Computed values

Fe5Zn [Cmmm]
functional: MACE-MPA-0 (machine-learned potential)
lowest optical phonon frequency at Γ (imaginary shown as negative): 96.53 1/cm

rutile-type PdF2 [P42/mnm], started as Pnnm
functional: HSE12s
remark: doubtful: it includes the strain energy of another functional's geometry
ΔE relative to the rutile structure: 0.99 meV atom⁻¹

AuNi₂Hf₂ [P4/mbm], under biaxial strain of -2% in the (100) plane
functional: PET-OMat-S (machine-learned potential)
strain energy per atom: 9.654 meV atom⁻¹
average in-plane stress (tensile positive): -4.812 GPa

GaMnPd₂ [Fm3̄m]
functional: WC
magnetization M: 1.05 μB per atom

MgIr2N6 [Cmmm]
functional: r²SCAN
ΔE_f: 0.97 eV atom⁻¹

ordered Hf₀.₅Zr₀.₅S₂ [P3̄m1]
functional: r²SCAN+D3(BJ)
ρ_calc: 4.885 g/cc
mean distance to the closest neighbouring atom: 2.552 angstrom
lattice parameter a: 3.651 angstrom
c lattice constant: 46.88 angstrom
⟨d⟩ from the Zr site to its 6 NNs: 2.558 angstrom

LiKRbP [P6₃mc]
functional: PET-OMat-S (machine-learned potential)
remark: doubtful: it relaxed to a cell whose proportions differ from the given one's by over 8%
Hill-averaged shear modulus G_H: 6.67 GPa
E_Hill: 16.31 GPa
elastic stiffness coefficient c11: 31.35 GPa
elastic stiffness coefficient c12: 13.65 GPa
elastic stiffness coefficient c13: 3.81 GPa
elastic stiffness coefficient c33: 7.75 GPa

SnPS₃ [R3̄]
functional: HSE06
theoretical smallest valence-to-conduction band gap at the same k-point: 2.394 eV

In₂SrBaSb₂ [P3̄m1]
functional: SCAN
remark: doubtful: it includes the strain energy of another functional's geometry
ΔE_f: -0.77 eV atom⁻¹

SnHf₃Cd₄O₁₂ [P1̄], [001] axis strained uniaxially by -3%
functional: PET-OMat-S (machine-learned potential)
strain energy per atom: 8.892 meV atom⁻¹
σ (uniaxial, tension positive): -7.567 GPa

Co₃RuGeSi₃ [R3], under biaxial strain of -3% in the (0001) plane
functional: AM05
electronic DOS in a window of about ±0.2 eV centered on the Fermi energy: 0.719 states/eV per atom

Sr2NiPd [P63/mmc]
functional: HSE06
cell volume per atom: 31.8 Å³ per atom

Sc₂Mg₃O₆ [R3m]
functional: HSE06
theoretical smallest valence-to-conduction band gap at the same k-point: 4.564 eV

Pt₂RhCo₅ [P3m1]
functional: r²SCAN
remark: doubtful
highest spin moment of any atom: 2.041 μ_B

ReTa₂S₄Se₂ [P3m1]
functional: r²SCAN+rVV10
magnetization M: 0.02 μB per atom

NiAgCu6 [P2/m], at 2.5 GPa
functional: SevenNet-0 (machine-learned potential)
cell volume per atom: 12.3 Å³ per atom

ZnSiP₂ [Pna2₁], [100] axis strained uniaxially by +1.5%
functional: MACE-MPA-0 (machine-learned potential)
strain energy per atom: 1.454 meV atom⁻¹
σ (uniaxial, tension positive): 1.571 GPa

NbCaO₃ [Pm3̄m], in the unit cell of CaVO₃
functional: PBEsol
electronic DOS in a window of about ±0.2 eV centered on the Fermi energy: 0.188 states/eV per atom

Sn₃Rh₇ [C2/m], [010] axis strained uniaxially by +3%
functional: r²SCAN
lattice parameter a: 14.16 angstrom
lattice parameter b: 4.168 angstrom
c lattice constant: 5.520 angstrom
ρ_calc: 11.43 g/cc
mean distance to the closest neighbouring atom: 2.688 angstrom
minimum distance from Sn to its nearest neighbors: 2.614 angstrom

SnSc₂N [P6₃/mmc]
functional: vdW-DF3-opt2
electronic DOS in a window of about ±0.2 eV centered on the Fermi energy: 0.322 states/eV per atom

ZrSi₂ [Cmcm]
functional: r²SCAN
cell volume per atom: 16.8 Å³ per atom
lab value: volume 16.71 Å³/atom (diffraction)

Sc₂As₂Se₃Te₃ [Pm], at a pressure of 4 GPa
functional: evGW0@r²SCAN
theoretical E_g: 0.46 eV

CaZrNb2O8 [I-4m2], +1.5% shear strain between [110] and [001]
functional: r²SCAN
median of the optical transition energies: 8.085 eV
strain energy per atom: 0.222 meV atom⁻¹
σ_shear: 0.348 GPa

BaVAs2O8 [C2/m]
functional: CHGNet 0.3.0 (machine-learned potential)
remark: without LO-TO splitting
maximum zone-center phonon frequency (no LO-TO splitting): 831 1/cm